DFT results

Cu1 Nb1 S3 in Pnma by r2SCAN+rVV10 → energy given off on taking up O2 5.16 eV per molecule, mass that the first step takes up as O2 10.6 %
Cs2ZnSnO4 in I-4 by hybrid DFT (HSE06) → theoretical band gap 3.77 eV
B2SeS2 in P1 by r2SCAN+rVV10 → density 2.48 g/cm³, cohesive energy 4.64 eV/atom
CaThN2 in I41/amd by r2SCAN+rVV10 → density 7.51 g/cm³, energy above competing phases -175 meV/atom, cohesive energy 6.24 eV/atom
Ge1 Li2 O4 Rb2 in P-1 by DFT (r2SCAN) → density 3.96 g/cm³, energy above competing phases -29 meV/atom, cohesive energy 4.20 eV/atom
F7 Ga2 Na1 in I4/mmm by DFT (r2SCAN) → formation energy -2.82 eV per atom
inverse spinel nickel cobalt oxide in Imma by DFT (PBE) → volume 9.5 Å³ per atom
antimony(V) fluoride in Cc by r2SCAN+D4 → formation energy -2.42 eV per atom
I3 Rb1 Sc1 in P63/mmc by hybrid DFT (HSE06) → theoretical band gap 0.00 eV
Al1 I7 In2 in P1 by r2SCAN+rVV10 → density 4.41 g/cm³, energy above competing phases 26 meV/atom, cohesive energy 2.56 eV/atom
MnP-type molybdenum monoarsenide by DFT (r2SCAN) → shear modulus 87 GPa, Young's modulus 224 GPa
NaNbSe2 in P63/mmc by HSEsol → theoretical least direct gap 1.64 eV, density 5.78 g/cm³, energy above competing phases 15 meV/atom
barium cobaltate in Pbcm by r2SCAN+U → theoretical band gap 1.55 eV
Mn2 O4 Sr1 in P21/c by r2SCAN+U+rVV10 → theoretical band gap 2.47 eV
orthorhombic samarium manganite by r2SCAN+U (remark: 4f moments left out) → magnetic moment 0.80 μB per atom
Cl3 Rb1 Ti1 in P-6m2 by DFT (PBE) → largest atomic moment 0.70 μB, magnetisation 0.00 T, lead of parallel spins over the best other order -4 meV per magnetic atom
Tm(OH)2Cl in P21/m by DFT (PBE) → volume 11.9 Å³ per atom; vs measured: volume 11.73 Å³/atom (140 K, diffraction)
Cl3 Se1 W1 in C2/m by hybrid DFT (HSE06) → theoretical least direct gap 2.20 eV
Ge1 Na1 Ni2 O6 in C2/m, compare: mixture by RPBE → volume in RPBE 12.80 Å³ per atom, formation energy in RPBE -1.075 eV per atom, largest moment on an atom in RPBE 0.38 μB
Cl2 Fe4 K4 O7 in P-3 by DFT (PBE) → magnetic moment 0.00 μB per atom
Ag2 Cr1 Cs3 Te3 in P4/nmm by DFT (r2SCAN) → formation energy -0.70 eV per atom
Cr1 Mn1 O6 Sr1 Th1 in P-1 by r2SCAN+U → formation energy -3.03 eV per atom
alpha-mercury(II) sulfide by hybrid DFT (HSE06) → theoretical least direct gap 2.40 eV; vs measured: band gap 2.1 eV (cinnabar (alpha), direct)
Li2ZnB2O5 in Cm by hybrid DFT (HSE06) → theoretical band gap 5.65 eV